compound	symmetry	system	method	mean atomic volume [Å3/atom]	measured
Mo6B3C	Amm2	ε_biax = -1.5% in the (001) plane	r2SCAN	11.1	-
K2NaH2F	Cm	ε_biax = -2.4% in the (001) plane	r2SCAN	17.8	-
Li2SiN2	I4/mmm	-	LDA	13.0	-
InAl2N3	P3m1	at 1.5 GPa	PET-OMAD-S (machine-learned potential)	12.0	-
cubic AlAs	-	ε_biax = +1% in the (111) plane	PBEsol+D4	22.8	unstrained AlAs (F-43m): volume = 22.67 Å³/atom (diffraction)
ScGa2AlN4	Amm2	-	WC	12.1	-
Sc3Zn2Ga	P-3m1	ε_biax = +0.8% in the (0001) plane	r2SCAN	18.8	-
HgCd3O4	Pmmm	+1.5% [010] uniaxial strain	r2SCAN	13.4	-
TiSiO4	Cmmm	-	PET-MAD-S 1.6 (machine-learned potential)	9.1	-
TiPdCu	I4mm	-	PBEsol	13.9	-
Cu3Ga	Pm-3m	-	PBEsol	12.0	-
As2SSe2	R-3m	ε_biax = +1.5% in the (0001) plane	vdW-DF-cx	22.3	-
Mg2LaSi2	P4/mmm	-	PET-OMAD-S (machine-learned potential)	21.0	-
BaLaCoO4	I4mm	-	r2SCAN	14.2	-
Hg4SSe3	Pm	-	HISS	27.9	-
TaNi2	Cmmm	-	HSE06	12.8	TaNi2 (I4/mmm): volume = 13.11 Å³/atom (diffraction)